Calculated properties

[LDA] In3As2Sb (P3m1): ΔEf = -0.16 eV per atom
[GGA-PBE] Si2GeO6 (C2): ΔEf = -2.39 eV per atom
[LDA] PbSnSe2Te, 2D slab (remark: doubtful: it includes the strain energy of another functional's geometry): ΔEf = -0.15 eV per atom
[SevenNet-l3i5 (machine-learned potential)] LiBiO2 (P6_3/mmc): ΔEf = -1.34 eV per atom
[LDA] GeHf5N8 (I-4) (remark: doubtful): ΔEf = -1.47 eV per atom
[vdW-DF-cx] PbMgS2 (Cm) (remark: doubtful): ΔEf = -1.03 eV per atom
[PW91] Mn2ZnCuIn8 (P422) (remark: doubtful: it includes the strain energy of another functional's geometry): ΔEf = 0.07 eV per atom
[r2SCAN+rVV10] Y3InGaN5 (R3m): ΔEf = -1.23 eV per atom
[r²SCAN] K2ZrWS6 (P4/mmm) (remark: doubtful: it includes the strain energy of another functional's geometry): ΔEf = -1.07 eV per atom
[PET-OMAD-S (machine-learned potential)] SnSi4C5 (P3m1): ΔEf = 0.04 eV per atom
[GGA-PBEsol] Cu2MnTiS4 (I-42m) (remark: not the ground state): ΔEf = -0.70 eV per atom
[GGA-PBEsol] SnGe3O4 (Cmmm) (remark: doubtful: it includes the strain energy of another functional's geometry): ΔEf = -0.73 eV per atom
[MACE-MPA-0 (machine-learned potential)] ZrSi2O6 (C2/c): ΔEf = -3.14 eV per atom
[GGA-PBE] Zr2GeSiO8 (Cmmm): ΔEf = -2.64 eV per atom
[r²SCAN] PbLaSn2O6 (R32) (remark: doubtful: it includes the strain energy of another functional's geometry): ΔEf = -2.11 eV per atom
[PBE+U] Rb2CuMnF6 (Fm-3m): ΔEf = -2.69 eV per atom
[PET-OMAD-S (machine-learned potential)] w-BN (P63mc) (remark: doubtful: it includes the strain energy of another functional's geometry): ΔEf = -1.37 eV per atom [observed: formation enthalpy -1.364 eV/atom (powder, 298.15 K, fluorine bomb calorimetry)]
[GGA-PBEsol] tetragonal strontium magnesium molybdate: ΔEf = -2.77 eV per atom
[r²SCAN] pyrochlore cadmium pyroantimonate (remark: doubtful: it includes the strain energy of another functional's geometry): ΔEf = -1.60 eV per atom
[SCAN] CsCl-type ruthenium aluminide: ΔEf = -0.84 eV per atom [observed: formation enthalpy -120 kJ/mol]
[GGA-PBEsol] HfVSi2 (Pmmm): ΔEf = -0.39 eV per atom
[MS2] LaYRu4P4 (C2/m) (remark: doubtful: it includes the strain energy of another functional's geometry): ΔEf = -0.96 eV per atom
[PBE+D3(BJ)] Mg10TlIn (C2) (remark: doubtful: it includes the strain energy of another functional's geometry): ΔEf = -0.02 eV per atom
[GGA-PBEsol] SrAg4AsSb (R3m): ΔEf = -0.31 eV per atom
[PET-MAD-S 1.6 (machine-learned potential)] WTiTe4 (Cm) (remark: doubtful: it includes the strain energy of another functional's geometry): ΔEf = -0.40 eV per atom
[GGA-PBEsol] ZrTaMn (Imma) (remark: doubtful: it includes the strain energy of another functional's geometry): ΔEf = -0.14 eV per atom
[LDA] Ag2CdIn (Pmm2) (remark: doubtful: it includes the strain energy of another functional's geometry): ΔEf = 0.00 eV per atom
[LAK] BaPbTi2O6 (P4/mmm): ΔEf = -3.05 eV per atom
[PET-OMat-S (machine-learned potential)] TaNb7N8 (Fmm2): ΔEf = -1.15 eV per atom
[MACE-MPA-0 (machine-learned potential)] Sc2InGaO6 (R3): ΔEf = -2.73 eV per atom
[PET-OMAD-S (machine-learned potential)] Mo2Re2ZnAl (Cm): ΔEf = -0.03 eV per atom
[revPBE+D3(BJ)] In3GaP4 (Amm2), C2 order: ΔEf = -0.22 eV per atom